First-principles data

At the PBEsol level, tetragonal CsRbPb2Cl6 [P4/mmm] shows an a of 5.607 Å, a lattice parameter c of 11.21 Å, a ρ_calc of 3.983 g cm⁻³ and an average nearest-neighbor distance ⟨dNN⟩ of 3.029 Å.
According to PBEsol, tetragonal Pb2ZrSnO6 [I4/m] (at 8 GPa) has an a of 5.651 Å, a lattice parameter c of 8.206 Å, a ρ_calc of 9.128 g cm⁻³ and an average nearest-neighbor distance ⟨dNN⟩ of 2.147 Å.
When Cd (P63/mmc) is measured, a = 2.979, c = 5.619 Å (hcp) and the density is 8.65 g/cm³ (hexagonal, 298 K). According to PBE+D3(BJ), hcp Cd [P63/mmc] has an a of 3.033 Å, a lattice parameter c of 5.304 Å, a ρ_calc of 8.835 g cm⁻³ and an average nearest-neighbor distance ⟨dNN⟩ of 3.033 Å.
At the PBEsol level, orthorhombic Ga2AlAs3 [Imm2] (-0.8% biaxial strain in the (001) plane) shows an a of 3.995 Å, a b-axis lattice constant of 11.97 Å, a lattice parameter c of 5.724 Å, a ρ_calc of 4.745 g cm⁻³, an average nearest-neighbor distance ⟨dNN⟩ of 2.454 Å and a d_min(Al–first shell) of 2.452 Å.
According to PBEsol, trigonal Au4Ag5Sn3 [P3m1] has an a of 4.714 Å, a lattice parameter c of 11.56 Å, a ρ_calc of 12.57 g cm⁻³, an average nearest-neighbor distance ⟨dNN⟩ of 2.853 Å, a d_min(Au–first shell) of 2.820 Å and a longest center-to-vertex distance in the Au coordination polyhedron of 3.403 Å.
As measured, unstrained MoC (γ, hexagonal, P-6m2) has a = 2.896 Å and a density of 8.7 g/cm³. At the PBE level, γ-MoC [P-6m2] (+0.5% uniaxial strain along [0001]) shows an a of 2.914 Å, a lattice parameter c of 2.842 Å, a ρ_calc of 8.578 g cm⁻³, an average nearest-neighbor distance ⟨dNN⟩ of 2.202 Å, a d_min(C–first shell) of 2.202 Å and a longest center-to-vertex distance in the C coordination polyhedron of 2.202 Å.
At the PBE level, Cu2Ag5In3 [Pm] (at 1.5 GPa) shows an a of 6.633 Å, a b-axis lattice constant of 3.087 Å, a lattice parameter c of 9.359 Å, a ρ_calc of 8.939 g cm⁻³, an average nearest-neighbor distance ⟨dNN⟩ of 2.750 Å and a d_min(Cu–first shell) of 2.669 Å.
As measured, NiGe (Pnma) has a = 5.381, b = 3.428, c = 5.811 Å (on the paper's own axes). At the PBE level, orthorhombic NiGe shows an a of 5.400 Å, a b-axis lattice constant of 3.479 Å, a lattice parameter c of 5.849 Å, a ρ_calc of 7.938 g cm⁻³, an average nearest-neighbor distance ⟨dNN⟩ of 2.355 Å and a minimum Ni–neighbor distance d_min of 2.355 Å.